First-principles data

## rutile-type ZrO₂
r²SCAN results
remark: doubtful: it includes the strain energy of another functional's geometry
E_form: -3.74 eV/atom
experiment: ZrO2 (monoclinic, P21/c): formation enthalpy = -1100.6 kJ/mol (298 K)

## LiPb₂LaTi₄O₁₂ [I4/mmm]
LDA results
E_form: -3.03 eV/atom

## InGaPAs [R3m]
vdW-DF results
E_form: -0.27 eV/atom

## RhNiAl₂ [C2/m]
r²SCAN results
E_form: -0.58 eV/atom

## CuBiS2 [Pnma]
PBE+D3(BJ) results
E_form: -0.37 eV/atom
experiment: formation enthalpy = -138.2 kJ/mol (298 K, EMF)

## SnSi₄Ge₅ [R3m]
GGA-PBEsol results
E_form: 0.05 eV/atom

## Au2NiSn [Fm-3m]
LDA results
E_form: 0.03 eV/atom

## HfTiO₄ [Pmmn]
AM05 results
remark: doubtful: it includes the strain energy of another functional's geometry
E_form: -3.27 eV/atom
experiment: HfTiO4 (orthorhombic alpha-PbO2 type, disordered, Pbcn): formation enthalpy = -2034 kJ/mol, or -3.513 eV/atom (powder, 298 K, oxide-melt solution calorimetry with tabulated oxide enthalpies)